First-principles data

At the MACE-MPA-0 (machine-learned potential) level, PdMg2Zn [P4/mmm] shows an atomic volume of 16.7 A^3/atom.

According to PBEsol, rhombohedral HfTa3O8 [R-3, rhombohedral] has a lattice constant a of 7.275 Å, a cell length c of 8.475 Å, a mass density of 10.89 g/cm^3, an average distance from each atom to its closest neighbor of 2.039 Å, a shortest Ta nearest-neighbour distance of 2.018 Å and a maximum first-shell bond length around tantalum of 2.100 Å.

According to PBEsol, rhombohedral Ga5PAs4 [R3m, rhombohedral] (+1% biaxial strain in the (0001) plane) has a lattice constant a of 4.011 Å, a cell length c of 48.40 Å, a mass density of 5.018 g/cm^3, an average distance from each atom to its closest neighbor of 2.430 Å, a shortest P nearest-neighbour distance of 2.359 Å and a maximum first-shell bond length around phosphorus of 2.425 Å.

According to WC, orthorhombic BaFeF4 [Cmc21, orthorhombic] (spins alternating (001) planes) has an atomic volume of 14.9 A^3/atom. In experiments on BaFeF4 (Cmc21), the volume is 15.33 Å³/atom (diffraction).

According to PBE, BeMg3Hg3S7 [R3m] has an electron band mass of 0.15 m_0.

At the PBE+D3 level, tetragonal InAs [P4/mmm, tetragonal] shows a heat of formation of 0.10 eV/atom. As measured, InAs (F-43m) has a formation enthalpy of -13.9 kcal/mol (298 K, hot-zone calorimetry).

According to PBE, Ti3NbN4 [Pm-3m] (remark: without LO-TO splitting) has a highest phonon wavenumber at q = 0 (without LO–TO splitting) of 550 cm^-1.

According to HSE06@PBE, coesite (SiO2) has a calculated Eg^dir of 7.893 eV. When SiO2 (P42/mnm) is measured, the optical gap is 8.75 eV (single crystal, 290 K, optical absorption threshold).

According to SevenNet-0 (machine-learned potential), Pb2SSe [R-3m] has a Voigt–Reuss–Hill shear modulus of 21.04 GPa, an E_Hill of 54.72 GPa, an elastic stiffness c11 of 72.49 GPa, an elastic stiffness c12 of 27.19 GPa, an elastic stiffness c13 of 37.39 GPa and an elastic stiffness c33 of 61.78 GPa.

At the PBEsol level, orthorhombic LaAg2 [Imma, orthorhombic] (+2% biaxial strain in the (010) plane) shows a lattice constant a of 4.888 Å, a lattice constant b of 6.957 Å, a cell length c of 8.294 Å, a mass density of 8.352 g/cm^3, an average distance from each atom to its closest neighbor of 2.940 Å and a shortest La nearest-neighbour distance of 3.208 Å.

According to PBEsol+D3(BJ), Bi5SbSe2Te7 [P3m1] (+1% biaxial strain in the (0001) plane, other dimensions held) (remark: doubtful: the gap is so narrow that the bands may be crossed or inverted) has a calculated bandgap of 0.12 eV.

According to GFN1-xTB (tight binding), 2H-SiGe has a ΔE relative to P3m1 of 11.17 meV per atom.

At the PBE+D3(BJ) level, monoclinic Sn3PtS8 [C2/m, monoclinic] shows an electron band mass of 0.55 m_0.

According to SevenNet-0 (machine-learned potential), orthorhombic Pt2AuAg [Pmm2, orthorhombic] has a heat of formation of -0.01 eV/atom.

According to PET-OMAD-S (machine-learned potential), hexagonal TaVN2 [P-6, hexagonal] (-1% biaxial strain in the (0001) plane) has an atomic volume of 10.2 A^3/atom.

According to revPBE, Ru2PS [Pmm2] has a calculated bandgap of 0.00 eV.

At the PBE level, monoclinic Ag2Cu3NiSn2 [Pm, monoclinic] (-3% biaxial strain in the (100) plane) shows an atomic volume of 15.8 A^3/atom.

At the r2SCAN+D3(BJ) level, hexagonal GeSiO4 [P-6m2, hexagonal] shows a heat of formation of -2.30 eV/atom.

At the PBE+D3 level, monoclinic InS [C2/m, monoclinic] (remark: doubtful: it relaxed to a cell whose proportions differ from the given one's by over 8%) shows an atomic volume of 24.8 A^3/atom. Measurements on InS (Pnnm) find a volume of 23.29 Å³/atom (diffraction).

According to PBE, tetragonal Na2AgBiSb2 [P-4m2, tetragonal] (remark: doubtful) has an average DOS within approximately ±0.2 eV of the Fermi level of 0.053 states/eV per atom.

According to vdW-DF-cx, a two-dimensional structure of HfZrSe10 (-0.5% biaxial strain in its plane) has an energy difference ΔE with respect to the unstrained lattice of 0.503 meV per atom and a mean normal membrane stress (tension positive) of -0.429 N/m.

At the PBEsol level, orthorhombic Al3PAs2 [Imm2, orthorhombic] shows a bulk modulus K of 77 GPa.

At the SevenNet-0+D3(BJ) (machine-learned potential) level, monoclinic Sc5AlN6 [C2/m, monoclinic] (+1% uniaxial strain along [100]) shows an energy difference ΔE with respect to the unstrained lattice of 1.028 meV per atom and an applied uniaxial stress (σ > 0 for tension) of 3.080 GPa.

According to HSE06@PBE, tetragonal K2FI [P4/mmm, tetragonal] (at 1 GPa) has a calculated Eg^dir of 3.964 eV.

At the vdW-DF-C09 level, rhombohedral Mg2SnGeO6 [R3, rhombohedral] (+1.6% uniaxial strain along [1-100], other dimensions held) (remark: doubtful) shows a mh* (harmonic average over directions) of 1.944 m_0.

According to MACE-MPA-0 (machine-learned potential), tetragonal Sr2NbPbO6 [P4/mmm, tetragonal] has a minimum optical phonon frequency ω_min at the Γ point (imaginary modes negative) of -213.4 cm^-1.

According to PBEsol, cubic K3CoF6 [Fm-3m, cubic] (+4.5% biaxial strain in the (001) plane) has a magnetic moment per atom of 0.40 μB per atom.

According to HSEsol, Cd2SeTe [P-4m2] has a calculated Eg^dir of 1.240 eV.

According to PBE, orthorhombic PtNiGe [Amm2, orthorhombic] has a heat of formation of -0.33 eV/atom.

According to LDA, L10 NiCu [P4/mmm, tetragonal] (-1.6% biaxial strain in the (001) plane) has a mean carrier speed at the Fermi energy of 3.217 10⁵ m/s, an energy difference ΔE with respect to the unstrained lattice of 3.974 meV per atom and a mean in-plane stress σ∥ (positive = tensile) of -4.244 GPa.

According to PBEsol, monoclinic In6AlAs7 [Cm, monoclinic] has a heat of formation of -0.22 eV/atom.

At the TPSS level, hexagonal close-packed Ir (at 15 GPa) shows an average DOS within approximately ±0.2 eV of the Fermi level of 1.108 states/eV per atom.